DFT results

demicheleite-(Br) (BiSBr) (space group Pnma), +1.5% uniaxial strain along [010]
functional: r2SCAN+D3(BJ)
theoretical smallest direct gap: 2.322 eV
experimental value: BiSBr (Pnma): smallest direct gap = 2.25 eV (nanostructure, optical absorption)

ZrSi2O6 (space group C222, #21), lattice fixed to that of GeSi2O6
functional: PBE0@PBE
theoretical smallest direct gap: 7.264 eV

AlBNP (space group R3m)
functional: PBEsol
theoretical smallest direct gap: 1.557 eV

YGa2BN4 (space group P3m1)
functional: HSE06
theoretical smallest direct gap: 2.653 eV

MgZn2S2Se (space group P3m1, #156)
functional: HSE06@PBE
theoretical smallest direct gap: 2.628 eV

TiSn2S3Se3, sheet
functional: LDA
remark: doubtful: the gap is so narrow that the bands may be crossed or inverted
theoretical smallest direct gap: 0.516 eV

Cd2Zn2S3Se (space group P3m1, #156), +2.4% axial strain in the [1-100] direction
functional: PBE+D3(BJ)
theoretical smallest direct gap: 0.837 eV

Na3AgH4O4 (space group Cm, #8), -1.5% axial strain in the [010] direction
functional: HSE06@PBE
theoretical smallest direct gap: 2.987 eV

Li2TiO3 (space group Immm, #71)
functional: PBEsol
theoretical smallest direct gap: 2.381 eV

CsLaSn2O6 (space group I-42m)
functional: PBE
theoretical smallest direct gap: 0.456 eV

Ga2PAs (space group P3m1), on the lattice of Al2PAs
functional: HSE06
theoretical smallest direct gap: 1.475 eV
experimental value: GaP0.5As0.5 (alloy, F-43m): smallest direct gap = 2.04 eV (polycrystal, 1e+17 carriers per cm³, 300 K, electroreflectance)

ordered GaSe0.5S0.5 (space group P3m1, #156)
functional: LDA
theoretical smallest direct gap: 0.997 eV

ordered Hf0.5Ti0.5O2 (space group P2_1/c, #14), under uniaxial strain of +2% in the [100] direction, other dimensions fixed
functional: PBEsol
theoretical smallest direct gap: 2.180 eV

In3Ga2AlN6 (space group P3m1, #156), +3% axial strain in the [11-20] direction
functional: HSE06@PBE
theoretical smallest direct gap: 1.093 eV

RuFeTe2Se2 (space group P2/m, #10), (100) in-plane biaxial strain of +1%
functional: HSE06
remark: doubtful
theoretical smallest direct gap: 0.998 eV

In2GaAlS6 (space group P-6m2, #187)
functional: HSE06@PBE
theoretical smallest direct gap: 1.028 eV